{"compound": "LiB2", "space_group": "P6/mmm", "system": "(11-21) surface", "method": "r²SCAN", "E_surf [J/m^2]": 0.43}
{"compound": "Tm3Rh4Ge13", "space_group": "Pm-3n", "method": "r²SCAN", "density [g/cm^3]": 8.74, "ΔE vs. competing phases [meV per atom]": 77, "density of states at the Fermi level [per eV per atom]": 0.27}
{"compound": "GaSi3Se", "space_group": "R3m", "method": "HSE06+D3", "calculated smallest direct gap [eV]": 1.75, "calculated band-gap energy (incl. SOC) [eV]": 1.26, "density [g/cm^3]": 3.64, "ΔE vs. competing phases [meV per atom]": 4}
{"compound": "TlGaF4", "space_group": "I4/mcm", "method": "r²SCAN", "atomic volume [Å3/atom]": 14.7}
{"compound": "La3GaTe2", "space_group": "Fddd", "method": "r2SCAN+rVV10", "calculated electronic band gap [eV]": 0.00}
{"compound": "BaSrCaMgSi2O8", "space_group": "P3m1", "method": "r²SCAN", "calculated smallest direct gap [eV]": 5.79}
{"compound": "LuZrF7", "space_group": "P21", "method": "HSE", "calculated smallest direct gap [eV]": 8.39}
{"compound": "Ti2TaN3", "space_group": "C2/m", "method": "r²SCAN", "calculated electronic band gap [eV]": 0.00}
{"compound": "zinc-blende AlP", "space_group": "F-43m", "method": "r²SCAN", "formation energy [eV/atom]": -0.75, "experiment": "formation enthalpy = -166.6 kJ/mol, or -0.8633 eV/atom (sphalerite)"}
{"compound": "GdBeBO4", "space_group": "P1", "system": "interstitial H atom", "method": "r²SCAN", "binding energy of a single interstitial H atom [eV]": -2.53, "lattice volume expansion due to a single hydrogen interstitial [Å3]": 1.7, "Δμ_tot of the cell upon incorporation of a single H atom [μB]": 1}
{"compound": "AcCuAs2", "space_group": "P21/m", "method": "r2SCAN+rVV10", "density [g/cm^3]": 8.16, "ΔE vs. competing phases [meV per atom]": -16, "atomization energy per atom [eV/atom]": 4.48, "density of states at the Fermi level [per eV per atom]": 0.13}
{"compound": "Sc4GeTe4", "space_group": "P21/m", "method": "r2SCAN+rVV10", "calculated electronic band gap [eV]": 0.00}
{"compound": "Zn2NHF2", "space_group": "Cc", "method": "r²SCAN", "calculated electronic band gap [eV]": 2.49}
{"compound": "lithium metavanadate", "space_group": "C2/c", "method": "r²SCAN", "net magnetization [μB per atom]": 0.00}
{"compound": "Pb2Bi2O4Te", "space_group": "I4/mmm", "system": "(001) surface", "method": "r2SCAN+rVV10", "E_surf [J/m^2]": 0.21}
{"compound": "Cs2Ba4Ag2Au21", "space_group": "C2/m", "method": "r²SCAN", "density [g/cm^3]": 11.98, "ΔE vs. competing phases [meV per atom]": 51, "atomization energy per atom [eV/atom]": 3.41, "density of states at the Fermi level [per eV per atom]": 0.43}
{"compound": "LuAu3Sc2O6", "space_group": "P63/mcm", "method": "r²SCAN", "density [g/cm^3]": 9.13, "atomization energy per atom [eV/atom]": 5.70}
{"compound": "Ag2MgGeO4", "space_group": "I-4", "method": "r²SCAN", "density [g/cm^3]": 5.69, "ΔE vs. competing phases [meV per atom]": 44, "atomization energy per atom [eV/atom]": 4.30}
{"compound": "CsAl3Sb2Te2", "space_group": "I-4m2", "method": "r2SCAN+rVV10", "atomic volume [Å3/atom]": 32.9}
{"compound": "RbScTe2", "space_group": "R-3m", "method": "HSE", "calculated smallest direct gap [eV]": 2.27, "calculated band-gap energy (incl. SOC) [eV]": 1.28}
{"compound": "Ag2HgGeTe2Se2", "space_group": "C2", "method": "r2SCAN+rVV10", "atomic volume [Å3/atom]": 28.3}
{"compound": "C3AsN3F8", "space_group": "C2/c", "system": "(10-1) surface", "method": "r2SCAN+rVV10", "E_surf [J/m^2]": 0.13}
{"compound": "LiGdHg2Cd12S16", "space_group": "I-42m", "method": "r2SCAN+rVV10", "calculated electronic band gap [eV]": 1.52}
{"compound": "Sr7In", "space_group": "Cmcm", "method": "r²SCAN", "net magnetization [μB per atom]": 0.21}
{"compound": "Ta13W6Pb", "space_group": "Cmcm", "method": "r2SCAN+rVV10", "net magnetization [μB per atom]": 0.00}
{"compound": "indium monotelluride", "space_group": "C2/m", "method": "r²SCAN", "atomic volume [Å3/atom]": 37.5, "experiment": "InTe (Fm-3m): volume = 29.22 Å³/atom (diffraction)"}
{"compound": "RbCuZnS2", "space_group": "I-4m2", "method": "r2SCAN+rVV10", "density [g/cm^3]": 4.51, "ΔE vs. competing phases [meV per atom]": 11, "atomization energy per atom [eV/atom]": 3.48, "experiment": "RbCuZnS2 (tetragonal): density = 4.34 g/cm³ (calculated from X-ray cell)"}
{"compound": "TlSr2ScV2O10", "space_group": "P-1", "system": "neutral vacant O site", "method": "B3LYP", "vacancy-induced change in total magnetic moment [μB]": 0.00}
{"compound": "CaNdSc4O8", "space_group": "P21/c", "method": "r²SCAN", "density [g/cm^3]": 4.86, "ΔE vs. competing phases [meV per atom]": 37, "density of states at the Fermi level [per eV per atom]": 0.15}
{"compound": "K2Pb2Te3", "space_group": "C2/c", "method": "r2SCAN+rVV10", "density [g/cm^3]": 5.36, "ΔE vs. competing phases [meV per atom]": 19, "atomization energy per atom [eV/atom]": 3.01}
{"compound": "RbBiSe2", "space_group": "R-3m", "method": "r2SCAN+rVV10", "net magnetization [μB per atom]": 0.00}
{"compound": "Y6MoSb2", "space_group": "P-62m", "method": "r²SCAN", "formation energy [eV/atom]": -0.62}